DFT results

crystal & space group & experimental value & functional & remark & result \\
\hline
Pd (palladium) & Fm$\bar{3}$m, No. 225 & C11 = 227 GPa (single crystal), C12 = 173 GPa (single crystal, 298 K), C44 = 71.73 GPa (single crystal, 300 K) & GFN1-xTB (tight binding) & - & elastic constant C11 149.6 GPa; elastic constant C12 151.3 GPa; elastic constant C44 17.17 GPa \\
TiAg & Pm-3m & - & SevenNet-l3i5 (machine-learned potential) & - & elastic constant C11 99.39 GPa; elastic constant C12 115.3 GPa; elastic constant C44 53.82 GPa \\
CaCdZnTe$_3$ & P3m1, No. 156 & - & SevenNet-0+D3(BJ) (machine-learned potential) & - & elastic constant C11 46.29 GPa; elastic constant C12 30.38 GPa; elastic constant C13 30.45 GPa; elastic constant C33 56.98 GPa; elastic constant C44 -0.58 GPa \\
BaPbOS & R3m, No. 160 & - & SevenNet-l3i5+D3(BJ) (machine-learned potential) & doubtful: the cell is unstable against strain in DFT & elastic constant C11 -1.65 GPa; elastic constant C12 119.4 GPa; elastic constant C13 31.29 GPa; elastic constant C33 63.75 GPa; elastic constant C44 -50.03 GPa \\
R8 silicon & R$\bar{3}$, No. 148 & - & Stillinger-Weber (force field) & - & elastic constant C11 74.65 GPa; elastic constant C12 65.58 GPa; elastic constant C13 74.16 GPa; elastic constant C33 145.3 GPa; elastic constant C44 14.58 GPa \\
Pt$_5$Co$_4$Pd & P4/m, No. 83 & - & EAM (force field) & - & elastic constant C11 227.1 GPa; elastic constant C12 150.6 GPa; elastic constant C13 206.0 GPa; elastic constant C33 330.9 GPa; elastic constant C44 75.01 GPa \\
NiFe & Pm$\bar{3}$m, No. 221 & - & PET-OMat-S (machine-learned potential) & doubtful: the cell is unstable against strain in DFT & elastic constant C11 21.85 GPa; elastic constant C12 187.1 GPa; elastic constant C44 94.77 GPa \\
CuAsS$_2$ & P$\bar{4}$m2, No. 115 & - & PET-OMat-S (machine-learned potential) & - & elastic constant C11 89.99 GPa; elastic constant C12 81.12 GPa; elastic constant C13 46.13 GPa; elastic constant C33 37.42 GPa; elastic constant C44 -65.26 GPa \\
BaZrS3 & P63/mmc & - & PET-OMat-S (machine-learned potential) & - & elastic constant C11 74.03 GPa; elastic constant C12 30.97 GPa; elastic constant C13 13.17 GPa; elastic constant C33 93.75 GPa; elastic constant C44 -9.86 GPa \\
Ni & Fm-3m & C11 = 250 GPa (rounded values), C12 = 154.9 GPa (single crystal, 300 K), C44 = 118.5 GPa (single crystal, magnetically saturated), Poisson's ratio = 0.31 (293 K), longitudinal speed of sound = 5810 m/s (fcc, 293 K), transverse speed of sound = 3 km/s (isotropic) & LDA & - & elastic constant C11 351.8 GPa; elastic constant C12 212.8 GPa; elastic constant C44 155.7 GPa; Poisson's ratio (Hill average) 0.310; longitudinal speed of sound in a polycrystal 6.503 km/s; transverse speed of sound in a polycrystal 3.411 km/s \\
Pb (lead) & Im$\bar{3}$m, No. 229 & - & r2SCAN & doubtful: the cell is unstable against strain in DFT & elastic constant C11 27.08 GPa; elastic constant C12 51.25 GPa; elastic constant C44 16.40 GPa \\
Na$_3$N (sodium nitride) & P6$_3$/mmc, No. 194 & - & PBEsol & doubtful: the cell is unstable against strain in DFT & elastic constant C11 35.02 GPa; elastic constant C12 42.04 GPa; elastic constant C13 14.66 GPa; elastic constant C33 81.74 GPa; elastic constant C44 12.08 GPa \\
HfGeO4 & P-4m2 & - & MACE-MPA-0 (machine-learned potential) & doubtful: the cell is unstable against strain in DFT & elastic constant C11 271.6 GPa; elastic constant C12 268.9 GPa; elastic constant C13 64.07 GPa; elastic constant C33 162.6 GPa; elastic constant C44 -293.6 GPa \\
Zr10AlCd6Sn & P-31m & - & SevenNet-l3i5 (machine-learned potential) & - & elastic constant C11 120.1 GPa; elastic constant C12 97.85 GPa; elastic constant C13 62.62 GPa; elastic constant C33 160.8 GPa; elastic constant C44 -3.45 GPa \\
W$_4$CoAg & R$\bar{3}$m, No. 166 & - & PET-OMat-S (machine-learned potential) & - & elastic constant C11 340.1 GPa; elastic constant C12 196.4 GPa; elastic constant C13 122.7 GPa; elastic constant C33 350.8 GPa; elastic constant C44 10.39 GPa \\
HfNbTi$_2$O$_8$ & P422, No. 89 & - & PET-OMat-S (machine-learned potential) & - & elastic constant C11 367.4 GPa; elastic constant C12 143.9 GPa; elastic constant C13 137.3 GPa; elastic constant C33 455.3 GPa; elastic constant C44 -145.7 GPa \\